DFT results

Mg2SiO4 [P-3m1] by PET-OMat-S+D3(BJ) (machine-learned potential) (remark: without LO-TO splitting) → highest zone-center phonon 964 cm-1 [experiment: Mg2SiO4 (Fd-3m): highest zone-centre phonon = 834 cm⁻¹ (Raman)]
Se [P3121] by optB88-vdW → volume 26.9 Å³/atom [experiment: volume = 27.26 Å³/atom (diffraction)]
Al2V3Ti3C4 [P3m1] by PBE → density 4.679 g/cm³, mean distance to the nearest neighbour 2.171 Å, lattice constant a 2.997 Å, lattice constant c 18.18 Å, mean distance from the V site to its 3 nearest neighbours 2.017 Å
LaLuY2O6 [P3m1], -2.25% biaxial strain in the (0001) plane by PBE → lattice constant a 3.628 Å, lattice constant c 12.15 Å, density 7.045 g/cm³, mean distance to the nearest neighbour 2.269 Å, shortest distance from Y to its first shell of neighbours 2.185 Å, longest distance from Y to its first shell of neighbours 2.571 Å
Al2Ta [P6_222], at p = 4 GPa by PBEsol → lattice constant a 4.921 Å, lattice constant c 6.873 Å, density 8.118 g/cm³, mean distance to the nearest neighbour 2.685 Å, shortest distance from Ta to its first shell of neighbours 2.685 Å, longest distance from Ta to its first shell of neighbours 2.862 Å
WTi3O8 [P1] by HSE03 → magnetic moment 0.17 μB/atom
Si5C3 [P-43m] by BLYP → calculated band gap 0.00 eV
InAl3N4 [Cm], under uniaxial strain of +1.5% in the [010] direction by PBEsol (remark: doubtful) → hole mass (harmonic mean over directions) 1.341 m_e
Pb2Ru2Gd [I4/mmm] by PBEsol → density 11.48 g/cm³, mean distance to the nearest neighbour 2.790 Å, lattice constant a 4.516 Å, lattice constant c 10.98 Å, mean distance from the Pb site to its 5 nearest neighbours 2.662 Å
NaBiTi2O6 [P4mm], at 4 GPa by LDA (remark: doubtful) → hole mass (harmonic mean over directions) 1.519 m_e
Nb2O5 [Pmm2], -1.6% biaxial strain parallel to (010) by PBEsol (remark: doubtful) → energy relative to the unstrained cell 9.978 meV/atom
PbBa2GeF12 [C2/m] by PET-MAD-S 1.6 (machine-learned potential) → volume 14.9 Å³/atom
GeSi3 [P3m1], -2% biaxial strain parallel to (10-10) by GFN1-xTB (tight binding) → lowest optical phonon at the zone centre (negative if imaginary) 69.09 cm⁻¹
BiTaK2O6 [P4/mmm] by PET-MAD-S 1.6 (machine-learned potential) (remark: without LO-TO splitting) → highest zone-center phonon 762 cm-1
WZrO5 [Pm], +2% biaxial strain parallel to (001) by rev-vdW-DF2 → calculated band gap 0.80 eV
gamma-In2S3 [P-3m1], -1% biaxial strain in the (0001) plane by PET-OMat-S+D3(BJ) (machine-learned potential) → volume 22.0 Å³/atom [experiment: unstrained In2S3 (R-3c): volume = 21.83 Å³/atom (diffraction)]
Ag2TeO3 [C2/m], -3% uniaxial strain along [100] by PBE (remark: doubtful: it relaxed to a cell whose proportions differ from the given one's by over 8%) → electron effective mass 0.91 m_e
A-type Lu2O3 by GW (G0W0 from PBE) (remark: doubtful) → calculated band gap 4.20 eV [experiment: Lu2O3 (cubic, Ia-3): band gap = 5.8 eV]
WVSTe3 [P3m1] by PBE (remark: doubtful) → density of states within about 0.2 eV of the Fermi level 0.137 states/eV per atom, spin polarisation near the Fermi level -41.14 %
In4TeSeS2 [P3m1] by LDA → elastic constant C44 11.58 GPa, Poisson's ratio (Hill average) 0.279
NiPtSi4 [R-3m] by PBE → volume 15.2 Å³/atom
AlScN2 [R3m], at p = 1.5 GPa by CHGNet 0.3.0+D3(BJ) (machine-learned potential) → volume 12.1 Å³/atom
BaLiP [P-62m] by PBEsol → lowest optical phonon at the zone centre (negative if imaginary) 74.19 cm⁻¹
α-SnO [P4/nmm], +0.8% biaxial strain in the (001) plane by revPBE+D3(BJ) → lowest optical phonon at the zone centre (negative if imaginary) 104.6 cm⁻¹